formula & space group & case & functional & volume [Å³/atom] & experiment \\
\hline
monoclinic Cd6SSe2Te3 & Cm & - & PET-OMAD-S (machine-learned potential) & 30.5 & - \\
Sc3TiN4 & Pm-3m & +1% uniaxial strain along [111] & PBEsol & 10.7 & - \\
CuPt-ordered In0.5Ga0.5Sb & - & - & PET-MAD-S 1.6 (machine-learned potential) & 32.0 & - \\
tetragonal P2Pd2Sr & I4/mmm & - & r²SCAN & 17.7 & volume 17.48 Å³/atom (diffraction) \\
cubic Cs3Sb & Fm-3m & (110)-plane biaxial strain: +0.8% & PBE & 51.7 & - \\
SrO2 & I4/mmm & - & LDA & 13.2 & volume 13.76 Å³/atom (diffraction) \\
WC-type NbN & P-6m2 & -1.2% biaxial strain in the (10-10) plane & revTPSS & 10.7 & unstrained NbN (P-6m2): volume 10.44 Å³/atom (diffraction) \\
tetragonal Na2Ni4O7Zn2 & P42nm & - & PBE+U & 11.9 & - \\
trigonal NNbTa & P3m1 & - & PBE & 13.7 & - \\
trigonal ordered WS0.5Se1.5 & P3m1 & +0.75% uniaxial deformation along [1-100] & GFN1-xTB (tight binding) & 18.4 & - \\
tetragonal PbSeSnTe & P4/mmm & +3% uniaxial deformation along [001] & r²SCAN & 31.9 & - \\
orthorhombic Co2SiSm & Pnma & - & PBE & 15.6 & - \\
trigonal Pt2SnTe6 & P-3m1 & -3% uniaxial deformation along [1-100] & PBE+D3(BJ)-ATM & 26.0 & - \\
monoclinic Mo2O3S3 & C2/m & 7.5 GPa & CHGNet 0.3.0 (machine-learned potential) & 18.5 & - \\
hexagonal N2SiZn & P-6m2 & - & r2SCAN+D3(BJ)-ATM & 11.4 & - \\
tetragonal CGeSn2 & P-4m2 & 2 GPa & PET-OMat-S (machine-learned potential) & 22.0 & - \\
tetragonal ordered Ga0.5Al0.5P & P-4m2 & - & GFN1-xTB (tight binding) & 21.9 & - \\
Al & Fm-3m & - & PBEsol & 16.1 & volume 16.41 Å³/atom (diffraction) \\
α-quartz GeO2 & P3121 & - & PBEsol & 13.6 & volume 13.54 Å³/atom (298 K, diffraction) \\
tetragonal Pb2S3Sn & I4/mmm & - & PET-OMAD-S (machine-learned potential) & 25.0 & - \\
rhombohedral Mg4PbSeTe4 & R3m & - & PBEsol & 33.9 & - \\
spinel MgNi2O4 & - & - & MACE-MPA-0 (machine-learned potential) & 10.4 & - \\
rhombohedral AgCrTe2 & R3m & (0001)-plane biaxial strain: +2% & SevenNet-l3i5 (machine-learned potential) & 27.2 & - \\
trigonal ordered Si0.5Ge0.25Sn0.25 & P3m1 & (0001)-plane biaxial strain: +1.5% & PBE & 25.5 & - \\
tetragonal ordered Na0.5Li0.5H & P4/mmm & (001)-plane biaxial strain: -1% & PBEsol & 10.9 & - \\
orthorhombic ordered CdS0.5Se0.5 & Pmn21 & - & revPBE & 29.1 & - \\
monoclinic CuGaO8W2 & P2 & - & PBE & 11.1 & - \\
monoclinic MoO8TaV & Cm & -2% uniaxial deformation along [001] & r²SCAN & 13.2 & - \\
tetragonal Gd2MoO8Si & I-4 & (001)-plane biaxial strain: -0.75% & PBEsol & 11.7 & - \\
tetragonal O6Pb2SnTi & P4mm & - & PBEsol & 13.2 & - \\
rhombohedral N8Nb3Ti4Zr & R3m & 10 GPa & CHGNet 0.3.0 (machine-learned potential) & 10.1 & - \\
orthorhombic PdS2 & Pbca & - & PBE+D3(BJ) & 18.2 & volume 18.99 Å³/atom (diffraction) \\